First-principles data

An atomically thin sheet of HfSSe was studied in DFT (PBEsol), where its unit cell dimension a equals 3.655 Å, its ⟨dNN⟩ equals 2.574 Å and its out-of-plane distance between the outermost atoms equals 3.019 Å.
cubic double perovskite Sr2GaSbO6 was studied in DFT (PBEsol), where its unit cell dimension a equals 7.881 Å, its mass per unit volume equals 6.278 g/cm^3, its ⟨dNN⟩ equals 2.130 Å, its minimum distance from O to its nearest neighbors equals 1.965 Å and its longest O bond length in the first coordination shell equals 1.976 Å. In experiments on it, a = 7.892 Å (cubic). In experiments on Sr2GaSbO6 (tetragonal, I4/m), the density is 6.22 g/cm³.
Within r2SCAN+D3(BJ), Mo2S3Te [P3m1] (-4.5% biaxial strain in the (0001) plane) is found to have a unit cell dimension a of 3.108 Å, a c lattice constant of 12.99 Å, a mass per unit volume of 6.349 g/cm^3, a ⟨dNN⟩ of 2.432 Å, a minimum distance from Mo to its nearest neighbors of 2.369 Å and a longest Mo bond length in the first coordination shell of 2.689 Å.
Within PBE+D3(BJ), monoclinic Mg2ZnCl6 [#12] ((001) plane strained biaxially by -1%) is found to have a unit cell dimension a of 6.159 Å, a cell length b of 10.67 Å, a c lattice constant of 6.231 Å, a mass per unit volume of 2.806 g/cm^3, a ⟨dNN⟩ of 2.472 Å and a minimum distance from Cl to its nearest neighbors of 2.466 Å.
tetragonal Ba2BiTaO6 [#123] was studied in r2SCAN meta-GGA, where its unit cell dimension a equals 4.289 Å, its c lattice constant equals 8.629 Å, its mass per unit volume equals 7.956 g/cm^3, its ⟨dNN⟩ equals 2.255 Å, its minimum distance from Bi to its nearest neighbors equals 2.145 Å and its longest Bi bond length in the first coordination shell equals 2.390 Å.
Within r2SCAN meta-GGA, A15 Mo3Ga [#223] is found to have a unit cell dimension a of 4.942 Å, a mass per unit volume of 9.836 g/cm^3, a ⟨dNN⟩ of 2.544 Å, a minimum distance from Mo to its nearest neighbors of 2.471 Å and a longest Mo bond length in the first coordination shell of 3.027 Å. Experimentally, it has a = 4.939 Å (65 K, diffraction).
Within r2SCAN meta-GGA, trigonal Sc2InN3 [#164] is found to have a unit cell dimension a of 3.232 Å, a c lattice constant of 15.64 Å, a mass per unit volume of 5.791 g/cm^3, a ⟨dNN⟩ of 2.262 Å, a minimum distance from N to its nearest neighbors of 2.244 Å and a longest N bond length in the first coordination shell of 2.315 Å.
rhombohedral SrTiO3 [#160] was studied in DFT (PBE), where its unit cell dimension a equals 5.581 Å, its c lattice constant equals 6.860 Å, its mass per unit volume equals 4.939 g/cm^3 and its ⟨dNN⟩ equals 2.058 Å. Measurements on SrTiO3 (cubic perovskite, Pm-3m) find a density of 5.18 g/cm³ (298 K).
tetragonal MgTaNbO6 [#102] ((001) plane strained biaxially by +0.75%) was studied in DFT (PBEsol), where its unit cell dimension a equals 4.761 Å, its c lattice constant equals 9.124 Å, its mass per unit volume equals 6.329 g/cm^3, its ⟨dNN⟩ equals 1.990 Å, its minimum distance from Mg to its nearest neighbors equals 2.095 Å and its longest Mg bond length in the first coordination shell equals 2.108 Å.
PrAu2Cd [Fm-3m] was studied in DFT (PBEsol) (remark: not the ground state), where its unit cell dimension a equals 6.983 Å, its mass per unit volume equals 12.62 g/cm^3, its ⟨dNN⟩ equals 3.024 Å, its minimum distance from Au to its nearest neighbors equals 3.024 Å and its longest Au bond length in the first coordination shell equals 3.024 Å.
Within DFT (PBE), trigonal Al3NSb2 [#156] ((0001) plane strained biaxially by -1.2%) is found to have a unit cell dimension a of 3.926 Å, a c lattice constant of 10.15 Å, a mass per unit volume of 4.149 g/cm^3, a ⟨dNN⟩ of 2.301 Å, a minimum distance from N to its nearest neighbors of 1.873 Å and a longest N bond length in the first coordination shell of 1.873 Å.
Within DFT (PBE), tetragonal Cu6PtGa [#123] is found to have a unit cell dimension a of 3.761 Å, a c lattice constant of 7.317 Å, a mass per unit volume of 10.37 g/cm^3, a ⟨dNN⟩ of 2.615 Å, a minimum distance from Pt to its nearest neighbors of 2.640 Å and a longest Pt bond length in the first coordination shell of 2.659 Å.
Within DFT (PBEsol), orthorhombic ordered Ge0.2Si0.8C [#44] (pressurized to 4 GPa) is found to have a unit cell dimension a of 3.093 Å, a cell length b of 15.47 Å, a c lattice constant of 4.371 Å, a mass per unit volume of 3.892 g/cm^3, a ⟨dNN⟩ of 1.880 Å and an avg. NN distance at the Ge site (4 neighbors) of 1.951 Å.
Within r2SCAN meta-GGA, hexagonal LaPt3Ga2 [#191] ((0001) plane strained biaxially by +1%) is found to have a unit cell dimension a of 5.692 Å, a c lattice constant of 3.965 Å, a mass per unit volume of 12.89 g/cm^3, a ⟨dNN⟩ of 2.693 Å, a minimum distance from Pt to its nearest neighbors of 2.575 Å and a longest Pt bond length in the first coordination shell of 2.846 Å.
GeSiO4 [Cmmm] (+3% uniaxial strain along [010]) was studied in DFT (PBEsol), where its unit cell dimension a equals 6.083 Å, its cell length b equals 6.313 Å, its c lattice constant equals 2.764 Å, its mass per unit volume equals 5.155 g/cm^3, its ⟨dNN⟩ equals 1.814 Å and its minimum distance from Si to its nearest neighbors equals 1.804 Å.
Within DFT (PBE), BiSmCuO4 [I4mm] is found to have a unit cell dimension a of 3.934 Å, a c lattice constant of 12.65 Å, a mass per unit volume of 8.256 g/cm^3, a ⟨dNN⟩ of 2.166 Å, a minimum distance from Cu to its nearest neighbors of 1.972 Å and a longest Cu bond length in the first coordination shell of 1.972 Å.
ε-FeSi [#198] ((111) plane strained biaxially by +2%) was studied in r2SCAN meta-GGA, where its unit cell dimension a equals 4.449 Å, its mass per unit volume equals 6.333 g/cm^3, its ⟨dNN⟩ equals 2.275 Å, its minimum distance from Fe to its nearest neighbors equals 2.243 Å, its longest Fe bond length in the first coordination shell equals 2.755 Å and its lattice strain perpendicular to the (111) planes equals -0.982 %. As measured, unstrained FeSi (P213) has a = 4.495 Å and a density of 6.1 g/cm³ (300 K).
monoclinic ordered Zr0.5Hf0.5O2 [#14] (uniaxial strain ε = -2.25% along [001]) was studied in DFT (PBEsol), where its unit cell dimension a equals 5.780 Å, its cell length b equals 4.914 Å, its c lattice constant equals 5.685 Å, its mass per unit volume equals 7.382 g/cm^3, its ⟨dNN⟩ equals 2.082 Å and its minimum distance from Hf to its nearest neighbors equals 2.079 Å.
TaW2N3 [R32] (+2% biaxial strain in the (0001) plane) was studied in r2SCAN meta-GGA, where its unit cell dimension a equals 5.108 Å, its c lattice constant equals 8.530 Å, its mass per unit volume equals 15.27 g/cm^3, its ⟨dNN⟩ equals 2.216 Å, its minimum distance from N to its nearest neighbors equals 2.215 Å and its longest N bond length in the first coordination shell equals 2.223 Å.
Within DFT (PBE), K3NaCr2O8 [P-3m1] (at 1.5 GPa) is found to have a unit cell dimension a of 5.853 Å, a c lattice constant of 7.521 Å, a mass per unit volume of 2.770 g/cm^3, a ⟨dNN⟩ of 1.925 Å, a minimum distance from Cr to its nearest neighbors of 1.635 Å and a longest Cr bond length in the first coordination shell of 1.663 Å. In experiments on K3NaCr2O8 (hexagonal, P-3m1) at ambient pressure, the density is 2.767 g/cm³. In experiments on K3NaCr2O8 (P-3m1) at ambient pressure, a = 5.857, c = 7.521 Å (diffraction).
monoclinic SnGeSi [#8] ((001) plane strained biaxially by +1.6%) was studied in DFT (PBE), where its unit cell dimension a equals 14.15 Å, its cell length b equals 4.274 Å, its c lattice constant equals 5.913 Å, its mass per unit volume equals 4.514 g/cm^3, its ⟨dNN⟩ equals 2.498 Å and its minimum distance from Si to its nearest neighbors equals 2.384 Å.
monoclinic AlB2N2P [#8] (uniaxial strain ε = -1.5% along [001]) was studied in PBE+D3(BJ), where its unit cell dimension a equals 10.83 Å, its cell length b equals 2.905 Å, its c lattice constant equals 4.775 Å, its mass per unit volume equals 2.405 g/cm^3, its ⟨dNN⟩ equals 1.591 Å and its minimum distance from Al to its nearest neighbors equals 1.791 Å.
monoclinic Hf2Zr2AuCu [#12] was studied in DFT (PBEsol), where its unit cell dimension a equals 11.68 Å, its cell length b equals 3.208 Å, its c lattice constant equals 6.421 Å, its mass per unit volume equals 11.47 g/cm^3, its ⟨dNN⟩ equals 2.869 Å and its conventional-cell β equals 105.6 degrees.
GeSi6C [Pm] (+2.4% uniaxial strain along [010]) was studied in DFT (PBEsol), where its unit cell dimension a equals 6.038 Å, its cell length b equals 3.711 Å, its c lattice constant equals 6.336 Å, its mass per unit volume equals 2.962 g/cm^3, its ⟨dNN⟩ equals 2.153 Å and its minimum distance from C to its nearest neighbors equals 1.931 Å.
Within r2SCAN meta-GGA, MgZn2Te3 [P3m1] (-1.6% biaxial strain in the (11-20) plane) is found to have a unit cell dimension a of 4.355 Å, a c lattice constant of 21.37 Å, a mass per unit volume of 5.016 g/cm^3, a ⟨dNN⟩ of 2.649 Å, a minimum distance from Mg to its nearest neighbors of 2.722 Å and a longest Mg bond length in the first coordination shell of 2.772 Å.
monoclinic AgCuAl2 [#8] (uniaxial strain ε = +0.8% along [001]) was studied in DFT (PBE), where its unit cell dimension a equals 9.053 Å, its cell length b equals 3.000 Å, its c lattice constant equals 4.619 Å, its mass per unit volume equals 6.067 g/cm^3, its ⟨dNN⟩ equals 2.656 Å and its minimum distance from Ag to its nearest neighbors equals 2.654 Å.
trigonal GaAlNAs [#156] (uniaxial strain ε = +2.4% along [11-20]) was studied in DFT (PBEsol), where its unit cell dimension a equals 3.517 Å, its c lattice constant equals 5.961 Å, its mass per unit volume equals 4.750 g/cm^3, its ⟨dNN⟩ equals 2.079 Å, its minimum distance from Ga to its nearest neighbors equals 1.968 Å and its longest Ga bond length in the first coordination shell equals 1.968 Å.
trigonal Hf2TaS3Se3 [#156] was studied in PBE+D3(BJ), where its unit cell dimension a equals 3.570 Å, its c lattice constant equals 17.76 Å, its mass per unit volume equals 7.378 g/cm^3, its ⟨dNN⟩ equals 2.558 Å, its minimum distance from Se to its nearest neighbors equals 2.628 Å and its longest Se bond length in the first coordination shell equals 2.656 Å.
monoclinic Fe3CoB4 [#6] was studied in DFT (PBE), where its unit cell dimension a equals 3.971 Å, its cell length b equals 2.970 Å, its c lattice constant equals 5.369 Å, its mass per unit volume equals 7.073 g/cm^3, its ⟨dNN⟩ equals 1.961 Å and its conventional-cell β equals 90.39 degrees.
Within PBE+U, Na4CuCrF8 [P4/mmm] is found to have a unit cell dimension a of 4.114 Å and a c lattice constant of 11.80 Å.
monoclinic Ti4Pt3NiSi8 [#6] (uniaxial strain ε = +1% along [001]) was studied in DFT (PBE), where its unit cell dimension a equals 5.776 Å, its cell length b equals 3.613 Å, its c lattice constant equals 11.84 Å, its mass per unit volume equals 7.146 g/cm^3, its ⟨dNN⟩ equals 2.445 Å and its minimum distance from Pt to its nearest neighbors equals 2.411 Å.
orthorhombic ordered Hf0.5Ti0.5O2 [#31] was studied in DFT (PBE), where its unit cell dimension a equals 3.123 Å, its cell length b equals 9.505 Å, its c lattice constant equals 4.744 Å, its mass per unit volume equals 6.847 g/cm^3 and its ⟨dNN⟩ equals 2.002 Å. As measured, Hf0.5Ti0.5O2 (Pbcn) has a density of 7.21 g/cm³.